Simulation summary

Within PBE+D3, D024 HfPd3 is found to have a lattice parameter a of 5.603 Å and a lattice parameter c of 9.192 Å. In the lab, it shows a = 5.606, c = 9.211 Å (TiNi3 type).
barite (barium sulphate) was studied in r2SCAN+rVV10, where its elastic constant C33 equals 119 GPa, its elastic constant C44 equals 8.6 GPa and its elastic constant C66 equals 29.5 GPa.
Within G0W0@PBE, alpha-strontium metatantalate (using the r²SCAN-relaxed structure) is found to have a calculated smallest direct gap of 5.08 eV. Measurements on it find a band gap of 4.4 eV (orthorhombic).
wurtzite gallium mononitride was studied in revTPSS, where its aggregate shear modulus equals 98.4 GPa, its Young's modulus (isotropic average) equals 250 GPa, its Poisson coefficient ν in the isotropic approximation equals 0.272, its elastic constant C11 equals 326 GPa, its elastic constant C12 equals 127 GPa and its elastic constant C13 equals 94.3 GPa. When it is measured, the shear modulus is 123 GPa (isotropic average of measured elastic constants), the Young's modulus is 308 GPa (single crystal), the Poisson's ratio is 0.183 (298 K), the C11 is 390 GPa (298 K), the C12 is 145 GPa (single crystal, 300 K) and the C13 is 106 GPa (single crystal, 300 K).
Within B3LYP, HgCl (mercury monochloride) [I4/mmm, no. 139] (remark: the highest polar mode's) is found to have a Γ-point TO mode frequency of 247 1/cm.
Within rVV10, hcp Tm [P63/mmc] (remark: 4f moments left out) is found to have a magnetization M of 0.00 μ_B/atom. When Tm (P63/mmc) is measured, the saturation moment per atom is 7.14 μB (extrapolated to 0 K).
Within AFQMC, HgF2 [Fm-3m] (on the r2SCAN structure) is found to have an atomisation energy per atom of 2.37 eV/atom. Experimentally, HgF2 (Fm-3m) has a cohesive energy of 2.25 eV per atom (heats of formation).
UB4 [P4/mbm] was studied in LDA, where its atomic volume equals 9.3 Å^3/atom. Experiment gives it a volume of 9.96 Å³/atom (diffraction).
Within revPBE+D3, α-dysprosium sesquisulfide is found to have a formation energy per atom of -2.26 eV/atom.
Within PBE, Mn15Si26 [I-42d, no. 122] is found to have a Mn spin moment of 0.11 Bohr magnetons.
Within optB86b-vdW, B4C (tetraboron carbide) [Cm, no. 8] is found to have an aggregate shear modulus of 197 GPa, a Young's modulus (isotropic average) of 464 GPa and a Poisson coefficient ν in the isotropic approximation of 0.175. Experiment gives B4C (R-3m) a Young's modulus of 445 GPa (298 K, average of two sources). Experiment gives B4C (rhombohedral boron carbide, R-3m) a shear modulus of 195.7 GPa (ceramic, 300 K, resonant ultrasound spectroscopy) and a Poisson's ratio of 0.173 (ceramic, 300 K, resonant ultrasound spectroscopy).
Within B3LYP, caesium silver bismuth chloride double perovskite [Fm-3m, no. 225] is found to have a formation energy per atom of -1.49 eV/atom.
Within DD-RSH-CAM with spin-orbit coupling, Nb3Se5Cl7 [P2_1/m, no. 11] (after r2SCAN+rVV10 structural relaxation) is found to have a calculated VBM–CBM gap of 2.69 eV. Experimentally, Nb3Se5Cl7 (P21/m) has a band gap of 1.49 eV (monoclinic, 300 K).
Within PBE0, GdScS3 [Pnma, no. 62] is found to have a calculated smallest direct gap of 3.61 eV. In experiments on it, the band gap is 2.1 eV (optical band gap).
Within G0W0@r2SCAN, plus r2SCAN's shift by spin-orbit coupling, rutile tin(IV) oxide [P4_2/mnm, no. 136] (using the r²SCAN-relaxed structure) is found to have a calculated VBM–CBM gap of 3.31 eV. When it is measured, the band gap is 3.6 eV (tetragonal).
β-gallium sesquiselenide [Cc, no. 9] was studied in LDA, where its lattice parameter a equals 6.574 Å, its unit-cell edge length b equals 11.496 Å, its lattice parameter c equals 6.573 Å and its lattice parameter β equals 108.98 °. In the lab, Ga2Se3 (Cc) shows a = 6.66 Å (diffraction structure determination, on the paper's own axes).
TbPO4 [I41/amd] was studied in r2SCAN, where its aggregate shear modulus equals 64.7 GPa, its Young's modulus (isotropic average) equals 170 GPa, its Poisson coefficient ν in the isotropic approximation equals 0.315, its elastic constant C11 equals 287 GPa, its elastic constant C12 equals 30.9 GPa and its elastic constant C13 equals 102 GPa.
siderite (iron(II) carbonate) [R-3c, no. 167] was studied in PBE+U, where its atomic volume equals 10.2 Å^3/atom. Measurements on it find a volume of 9.75 Å³/atom (diffraction).
Within HSEsol, Li2MoO4 [R-3] is found to have a high-frequency dielectric constant of 2.72.
Within r2SCAN+D3, NbF5 [C2/m] is found to have an atomic volume of 13.7 Å^3/atom. Measurements on NbF5 (C2/m) find a volume of 14.72 Å³/atom (diffraction).
Within HSEsol, Na2In2GeS6 [Cc, no. 9] is found to have a calculated VBM–CBM gap of 3.41 eV. In the lab, Na2In2GeS6 (Cc) shows a band gap of 3.17 eV (powder, 298 K, UV-vis diffuse reflectance).
Tl2Cu2SnS4 [Ibam, no. 72] was studied in BEEF-vdW, where its formation energy per atom equals -0.35 eV/atom.
Within revPBE, phenacite (beryllium orthosilicate) is found to have a formation energy per atom of -2.61 eV/atom. As measured, it has a formation enthalpy of -2145.6 kJ/mol (298 K).
rock-salt neodymium(III) nitride was studied in optB86b-vdW, where its formation energy per atom equals -1.55 eV/atom. Measurements on NdN (Fm-3m) find a formation enthalpy of -327 kJ/mol (rock salt).
Within optB86b-vdW, XA-type Fe2CoSi is found to have a lattice parameter a of 5.570 Å. Experimentally, it has a = 5.64 Å (polycrystal, 295 K, powder X-ray diffraction).
Within r2SCAN, rhombohedral bismuth(III) iodide is found to have a formation energy per atom of -0.54 eV/atom. In experiments on it, the formation enthalpy is -150.6 kJ/mol (trigonal, D0_5 type, 298.15 K).
alpha-tristrontium phosphate was studied in RPBE, where its formation energy per atom equals -2.70 eV/atom. When it is measured, the formation enthalpy is -985.4 kcal/mol (298 K).
Within r2SCAN, corrected for spin-orbit coupling, Li2Pt3B [P4332] is found to have a formation energy per atom of -0.58 eV/atom.
Within r2SCAN, Reuss's bound at 300 K, perovskite potassium trifluoromagnesate [Pm-3m, no. 221] is found to have a bulk modulus of 72 GPa. When it is measured, the bulk modulus is 75.6 GPa (cubic perovskite, 298 K, adiabatic, from single-crystal elastic constants, ultrasonic pulse).
Within r2SCAN, Yb2Ni12P7 [P-6, no. 174] is found to have an atomic volume of 12.1 Å^3/atom. When it is measured, the volume is 12.36 Å³/atom (diffraction).
rock-salt TiN [Fm-3m] was studied in revPBE, where its Γ-point TO mode frequency equals 493 1/cm.
CdCl2-type nickelous iodide was studied in PBEsol+U (remark: on the crystal relaxed again in that, with a U of 6.2 eV on Ni), where its total (electronic + ionic) dielectric constant equals 7.8. Measurements on NiI2 (R-3m) find a static permittivity of 6.2 (along c, infrared reflectivity).